Within DFT-PBEsol, rutile hafnia (P4₂/mnm) (ε_[110] = +1%, uniaxial) is found to have a cell volume per atom of 13 Å³ per atom. Measurements on unstrained HfO2 (P21/c) find a volume of 11.53 Å³/atom (diffraction). PtInSn (F-43m) (+1.2% uniaxial strain along [001]) was studied in DFT-PBEsol, where its cell volume per atom equals 22 Å³ per atom. Within MACE-MPA-0 (machine-learned potential), CoF3 (R-3c) is found to have a cell volume per atom of 13 Å³ per atom. As measured, CoF3 (R-3c) has a volume of 12.09 Å³/atom (diffraction). ordered InP₀.₂₅As₀.₂₅Sb₀.₅ (Cm) (+3% equibiaxial strain in (001)) was studied in DFT-PBEsol, where its cell volume per atom equals 32 Å³ per atom. Ca₄CrRe₂O₁₂ (R3̄m) was studied in PBE+U, where its cell volume per atom equals 12 Å³ per atom. Within DFT-PBE, wurtzite indium arsenide is found to have a cell volume per atom of 30 Å³ per atom. Experiment gives InAs (F-43m) a volume of 27.79 Å³/atom (diffraction). ordered In₀.₅Ga₁.₅O₃ (Cm) was studied in MACE-MPA-0 (machine-learned potential), where its cell volume per atom equals 12 Å³ per atom. ordered NiIn₁.₅Al₀.₅ (Cmmm) was studied in AM05, where its cell volume per atom equals 18 Å³ per atom. Within DFT-PBEsol, ordered Hf₀.₈Zr₀.₂N (R3̄m) (9 GPa) is found to have a cell volume per atom of 11 Å³ per atom. Within DFT-PBEsol, TiWO₅ (I4mm) (16 GPa) is found to have a cell volume per atom of 15 Å³ per atom. MnCoNi₂ (F4̄3m) was studied in AM05, where its cell volume per atom equals 11 Å³ per atom. hafnium silicate (Pmc2₁) was studied in DFT-PBE, where its cell volume per atom equals 20 Å³ per atom. In the lab, HfSiO4 (I41/amd) shows a volume of 10.73 Å³/atom (diffraction).